DFT results

compound & space group & system & theory & result & expt. \\
\hline
NiScRhO5 & P3c1, #158 & - & r2SCAN+U & magnetic moment 0.0 μB per atom & - \\
AgGa & Pm, #6 & - & the learned potential PET-MAD, at its own relaxed structure and not DFT's & volume in a learned potential, at its own relaxed structure 17.61 Å³ per atom; formation energy in a learned potential, at its own relaxed structures 0.056 eV per atom; energy above rivals in a learned potential, at its own relaxed structures 63 meV per atom & AgGa (Pm-3m): volume = 15.94 Å³/atom (diffraction) \\
YMgCo4 & F-43m & - & r2SCAN meta-GGA & magnetic moment 0.9 μB per atom & - \\
Li2Cu4AuAsCl & P4/nmm & (001) surface & r2SCAN meta-GGA & surface energy 0.2 J/m² & - \\
Au2VSb & I4/mmm, #139 & - & r2SCAN+rVV10 & magnetic moment 0.0 μB per atom & - \\
VOF (vanadium(III) oxyfluoride) & P2_1/c, #14 & - & r2SCAN+U & magnetic moment 0.7 μB per atom & - \\
Co5Ni4C & Immm, #71 & - & r2SCAN meta-GGA & largest atomic moment 2.04 μB; magnetisation 1.20 T; size of the spin polarisation at Fermi level 54 %; lead of parallel spins over the best other order 106.9 meV per magnetic atom & - \\
Cu2SnO5 & Cmcm, #63 & - & r2SCAN+rVV10 & magnetic moment 0.0 μB per atom & - \\